DFT results

monoclinic Ga2P4Sr3 in C2/c by the study of doping limits (r²SCAN+rVV10, against HSE06's band edges) => p-type doping limit above the valence-band top -0.28 eV, n-type doping limit below the conduction-band bottom 0.03 eV
Pd5GaAl2 in Cmmm, (130) surface by r²SCAN => surface energy 1.48 J/m²
chalcopyrite CuInSe2 in I-42d by LAK => calculated excess of the least direct gap over the band gap in LAK 0.00 eV
Zn3V2O8 in Cmce by r²SCAN => static permittivity that screens a point charge 13.1
Lu2Fe2P2N in C2/m by r²SCAN (remark: the magnetic order is undecided) => largest atomic moment 2.65 μB, magnetisation 0.69 T, size of the spin polarisation at Fermi level 27 %, lead of parallel spins over the best other order 3 meV per magnetic atom
monoclinic B4Fe9Ir3 in Pm by r²SCAN => magnetic moment 1.52 μB per atom
chalcopyrite AgAlS2 by HSE06 => volume 21.4 Å³ per atom; vs experimental value: volume = 20.80 Å³/atom (diffraction)
monoclinic PtSc2Si3 in P21/m by r²SCAN => shear modulus 60 GPa, Young's modulus 155 GPa
sulvanite-type Cu3Se4V by r²SCAN+rVV10 => density 5.47 g/cm³, energy above competing phases -100 meV/atom, cohesive energy 4.07 eV/atom
NdNiRu in Imma, (011) surface by RPBE => adsorption energy of H by RPBE -0.77 eV
La3Ru2Sn3 in C2/m by r²SCAN => density 7.76 g/cm³, energy above competing phases 21 meV/atom, cohesive energy 4.95 eV/atom, states at Fermi level 0.59 per eV per atom
trigonal AlNOZn in P3m1 by HSE06 => calculated least direct gap 3.80 eV, density 4.62 g/cm³, energy above competing phases 14 meV/atom